Simulation summary

- U3Si in I4/mcm: DFT-PBEsol volume 18.4 A^3/atom; vs experimental value: volume 19.77 Å³/atom (diffraction)
- Zr₂Hf₂Y₃LaO₁₄ in C2/m, monoclinic: DFT-PBEsol volume 13.1 A^3/atom
- AlZnAu₂La in F222, orthorhombic: DFT-PBEsol volume 20.5 A^3/atom
- D019 Co₃Mo in P6₃/mmc, hexagonal: DFT-PBEsol volume 11.1 A^3/atom; vs experimental value: volume 11.69 Å³/atom (diffraction)
- ordered TiIn₀.₈Ga₀.₂ in P4/mmm, tetragonal: DFT-PBEsol volume 17.7 A^3/atom
- Sn₂ZnNi₄Y in R3̄m, rhombohedral: DFT-r2SCAN volume 15.9 A^3/atom
- HfZr3Ni6 in Cm: DFT-r2SCAN volume 15.1 A^3/atom
- Hf2Zr2Se4Te3S in Cm: r2SCAN+D3(BJ) volume 27.2 A^3/atom
- PuS in Fm-3m: DFT-PBEsol volume 20.8 A^3/atom; vs experimental value: volume 21.21 Å³/atom (diffraction)
- Pd₆ScMg in P4/mmm, tetragonal: DFT-PBEsol volume 15.1 A^3/atom
- HfCoGe2 in P4/nmm: PET-OMat-S (machine-learned potential) volume 15.9 A^3/atom
- Pr₂O₂Te in I4/mmm, tetragonal: MACE-MPA-0 (machine-learned potential) volume 21.7 A^3/atom; vs experimental value: volume 21.16 Å³/atom (diffraction)
- RuTa₄ in I4/m, tetragonal: PET-OMAD-S (machine-learned potential) volume 16.8 A^3/atom
- Mg2In2La2PtLi in P1: DFT-PBEsol volume 23.1 A^3/atom
- SnSO in Imma, orthorhombic: DFT-PBEsol volume 18.5 A^3/atom
- AgK₄Cl₅ in I4, tetragonal: DFT-r2SCAN volume 29.0 A^3/atom